First-principles data

Calculations on tetragonal intermetallic TiNb2In [P4/mmm, no. 123] with r2SCAN yield a real dielectric function ε1(633 nm) of -0.38 and an Im(ε) at 633 nm of 26.

Calculations on SrCa2YAu4 [R-3m] with r2SCAN yield an absolute value of eQV_zz/h at the calcium nucleus of 0.376 MHz and a highest Ca NQR frequency of 0.081 MHz.

Calculations on tetragonal aluminum chromium titanium oxide (AlCrTiO6) [P42nm, no. 102] with r2SCAN+U yield a g(EF) of 0.047 per eV per atom.

With r2SCAN, we obtain for tetragonal intermetallic ZrTi4Ir5 [P4/mmm, no. 123] an average Bader volume of Zr of 13.3 Å3, an average Bader volume of Ti of 8.8 Å3 and an average Bader volume of Ir of 21.1 Å3.

With r2SCAN+U, we obtain for monoclinic lithium cerium oxide (LiCeO2) [P21/c, no. 14] a CBM effective mass of 3.10 mₑ.

Calculations on monoclinic In2ClF [P21/m, no. 11] with r2SCAN+rVV10 yield an electron effective mass for density of states calculations of 0.61 mₑ, a conduction band effective density of states Nc at 300 K of 1.2e+19 cm⁻³, an energy difference between the first and second conduction bands of 0.27 eV, a hole effective mass mh* of 0.39 mₑ, a hole DOS effective mass of 0.41 mₑ and a VB effective density of states at 300 K of 6.5e+18 cm⁻³.

Calculations on CuAgZn6 [P4/mmm] with r2SCAN yield an E_f of -0.02 eV/atom.

Calculations on FrZnAmTe3 [Cmcm] with r2SCAN+rVV10 yield a closest Zn–Te contact distance of 2.64 angstrom, a closest Am–Te contact distance of 3.12 angstrom and a closest Fr–Te contact distance of 3.86 angstrom.

Calculations on rhombohedral intermetallic RbGa7 [R-3m, no. 166] with r2SCAN yield an average net Bader charge per Rb atom of 0.76 e and an average net Bader charge per Ga atom of -0.11 e.

Calculations on Cs2LiRhCl6 [P-3m1] with r2SCAN+rVV10 yield an in-plane (ab) electron effective mass of 1.7 mₑ and a me* along c of 39 mₑ.

With r2SCAN+rVV10, we obtain for triclinic ZnCl2·3H2O [P-1, no. 2] a volume of 11.8 Å^3/atom. Experimentally, it has a volume of 12.34 Å³/atom (254 K, diffraction).

With r2SCAN, we obtain for trigonal yttrium copper arsenide (YCu3As2) [P-3m1, no. 164] a volume of 16.2 Å^3/atom.